How well do first-principles methods describe TlF (P4/nmm)?

Lattice constant c
- calculated, r2SCAN+rVV10: 6.131 Å
- experiment: 6.123 Å (diffraction)

Lattice constant a
- calculated, r2SCAN+rVV10: 3.643 Å
- experiment: 3.783 Å (diffraction)

Volume
- calculated, LDA: 18.79 Å³/atom
- calculated, rVV10: 21.5 Å³/atom
- calculated, r2SCAN+rVV10: 20.34 Å³/atom
- calculated, r2SCAN+rVV10+SOC: 20.18 Å³/atom
- calculated, vdW-DF-cx: 20.93 Å³/atom
- calculated, vdW-DF3-opt2: 21.3 Å³/atom
- experiment: 21.91 Å³/atom (diffraction)